Simulation summary

Formula & Symmetry & System & Method & Result & expt. \\
\hline
α-TiPd & - & shear strain of +3.38% between the [001] and [100] directions & optB88-vdW & electronic DOS in a window of about ±0.2 eV centered on the Fermi energy 1.236 states/eV per atom; average band velocity magnitude at E$_F$ 2.866 10⁵ m/s; energy relative to the unstrained structure 1.560 meV/atom; shear component of the stress tensor 1.037 GPa & - \\
tetragonal InBSb$_2$ & P$\bar{4}$m2 & [001] axis strained by +1.6%, remaining dimensions unchanged & DFT-PBEsol & electronic DOS in a window of about ±0.2 eV centered on the Fermi energy 0.152 states/eV per atom; average band velocity magnitude at E$_F$ 4.559 10⁵ m/s; polarization-averaged intraband plasma energy 1.702 eV; Drude plasma frequency for light polarized in the basal plane 1.731 eV; Drude ħω_p (c-axis component) 1.641 eV; ⟨ρλ⟩ (orientational average) 84.94 10⁻¹⁶ Ω m² & - \\
trigonal Ba$_2$Rh & P$\bar{3}$m1 & - & HISS+SOC & electronic DOS in a window of about ±0.2 eV centered on the Fermi energy 0.596 states/eV per atom; average band velocity magnitude at E$_F$ 4.888 10⁵ m/s & - \\
tetragonal Ti$_2$Pt$_2$NiCuAl$_2$ & P$\bar{4}$m2 & -1% [001] uniaxial strain & SG4 & electronic DOS in a window of about ±0.2 eV centered on the Fermi energy 0.635 states/eV per atom; energy relative to the unstrained structure 0.140 meV/atom; σ$_{uniaxial}$ (tensile > 0) -0.347 GPa & - \\
tetragonal SrRh$_2$Sn$_2$ & I4/mmm & keeping the SrAg$_2$Sn$_2$ lattice & TM & electronic DOS in a window of about ±0.2 eV centered on the Fermi energy 0.627 states/eV per atom & - \\
cubic ZrTiMoPd & F$\bar{4}$3m & - & DFT (LDA) & electronic DOS in a window of about ±0.2 eV centered on the Fermi energy 0.504 states/eV per atom; average band velocity magnitude at E$_F$ 3.846 10⁵ m/s & - \\
tetragonal BaPdZn$_2$Si & I4mm & shear strain of +4.5% between the [110] and [001] directions & DFT (LDA) & electronic DOS in a window of about ±0.2 eV centered on the Fermi energy 0.459 states/eV per atom & - \\
gamma′-Ni$_3$Al & Pm$\bar{3}$m & - & r2SCAN+rVV10 & electronic DOS in a window of about ±0.2 eV centered on the Fermi energy 0.544 states/eV per atom; average band velocity magnitude at E$_F$ 3.201 10⁵ m/s; DOS spin polarization near E$_F$ -62.17 %; highest spin moment of any atom 0.344 Bohr magnetons & ordered moment = 0.075 μB (cubic Cu3Au type (L1_2), for Ni, magnetisation) \\